Computed values

At the DFT (PBEsol) level, Cu (Fm-3m) shows a density of states within about 0.2 eV of the Fermi energy of 0.296 states/eV per atom and a mean carrier speed at the Fermi energy of 10.97 10⁵ m/s.
At the DFT (PBE) level, ordered Mg₀.₅Zn₀.₅Te (R3̄m) shows a density ρ of 5.622 g/cm3, a mean NN distance of 2.923 Å, a cell parameter a of 4.145 Å, a lattice parameter c of 20.54 Å and a Te-site bond length averaged over the 6 nearest neighbours of 2.943 Å.
According to DFT-LDA, ordered TaS₀.₅Se₁.₅ (P3m1) has a density of states within about 0.2 eV of the Fermi energy of 0.783 states/eV per atom.
According to DFT-LDA, AlGaO₃ (R32) (R32 atomic arrangement with 12% mixed pairs) (remark: doubtful: it includes the strain energy of another functional's geometry) has a ΔHf of -2.78 eV atom⁻¹.
According to DFT (PBEsol), MgGeN2 (P3m1) (remark: doubtful: the gap is so narrow that the bands may be inverted) has an electron effective mass m* of 0.10 m_e.
At the DFT (PBE) level, LiCaIn2 (F-43m) shows a theoretical Eg of 0.00 eV.
At the DFT (r2SCAN) level, FeNiPt₂ (Pmmm) shows a theoretical Eg of 0.00 eV.
Measurements on As2CdSn (I-42d) find a Young's modulus of 75 GPa and a transverse speed of sound of 2.06 km/s. According to SevenNet-l3i5 (machine-learned potential), As₂CdSn (P4̄m2) has a modulus of rigidity (Hill average) of 16.42 GPa, an isotropic Young's modulus in the Voigt–Reuss–Hill (VRH) scheme of 44.19 GPa, a total energy with respect to the I4̄2d structure of 7.01 meV atom⁻¹, a Hill-averaged Poisson ratio of 0.346, a longitudinal sound speed in the polycrystalline material of 3.607 km/s and an aggregate shear-wave velocity VS of 1.752 km/s.
Measurements on NNb (Fm-3m) find a volume of 10.57 Å³/atom (diffraction). According to DFT (PBE), delta-NNb has an atomic volume of 11.0 Å^3/atom.
At the DFT (PBEsol) level, O₃W (P4/nmm) (+0.75% [001] uniaxial strain) (remark: without LO-TO splitting) shows a highest phonon wavenumber at q = 0 (without LO–TO splitting) of 1036 cm^-1.
At the DFT (PBE) level, Co₄Mn₄PbSi₃ (Pm) shows a ΔHf of -0.17 eV atom⁻¹.
At the DFT-LDA level, CdTe₆Zn₅ (P3m1) shows a density ρ of 5.979 g/cm3, a mean NN distance of 2.611 Å, a cell parameter a of 4.270 Å, a lattice parameter c of 21.19 Å and a Te-site bond length averaged over the 4 nearest neighbours of 2.628 Å.
At the PBE+D3(BJ) level, AgAlN₄Si₂ (I4̄) shows a ΔHf of -0.96 eV atom⁻¹.
According to vdW-DF-C09, Sn7GeO8 (Cm) (remark: doubtful: it relaxed to a cell whose proportions differ from the given one's by over 8%) has an electron effective mass m* of 0.29 m_e.
At the MACE-MPA-0 (machine-learned potential) level, O₄PdRh₂ (Fd3̄m) shows a lowest optical phonon frequency at Γ (imaginary shown as negative) of 86.15 cm^-1.
According to optB88-vdW, MnRhB2P2 (Pm) has a magnetization M of 0.32 μ_B/atom.
At the MACE-MPA-0 (machine-learned potential) level, AlIn₂N₄Sc (C2/m) shows a ΔHf of -0.57 eV atom⁻¹.
At the optB88-vdW level, rutile O₂Ru (uniaxially strained by +1% along [001], zero transverse strain) shows a density of states within about 0.2 eV of the Fermi energy of 0.547 states/eV per atom, a total energy per atom referenced to zero strain of 1.666 meV atom⁻¹ and a σ (uniaxial, tension positive) of 5.067 GPa.
When AlSb (F-43m) is measured, the hole mass is 0.4 m_e (mean value). According to AM05, wurtzite AlSb (P63mc) has a harmonic average of the effective mass of holes over crystal directions of 0.209 m_e.
At the GLLB-SC level, tetragonal perovskite BaO₃Ti (at the lattice parameters of PbTiO₃) (remark: doubtful) shows a harmonic average of the effective mass of holes over crystal directions of 1.282 m_e.
According to PET-OMat-S (machine-learned potential), ordered Hg₀.₅Zn₀.₅S (R3m) ((0001) biaxial strain, ε = +1%) has a lowest optical phonon frequency at Γ (imaginary shown as negative) of 42.89 cm^-1.
At the DFT (PBEsol) level, CdMnS₂ (P3m1) (at the lattice parameters of CdZnS₂) shows a mean NN distance of 2.384 Å and a Mn-site bond length averaged over the 4 nearest neighbours of 2.373 Å.
Experiment gives Fe (Im-3m) a volume of 11.84 Å³/atom (diffraction). According to DFT-LDA, bcc Fe (Im3̄m) has an atomic volume of 10.5 Å^3/atom.
At the DFT (r2SCAN) level, C₃Ta₂V (Immm) shows a cell parameter a of 3.100 Å, a unit-cell parameter b of 4.387 Å, a lattice parameter c of 9.291 Å, a density ρ of 11.80 g/cm3, a mean NN distance of 2.171 Å and a smallest first-neighbour distance of vanadium of 2.165 Å.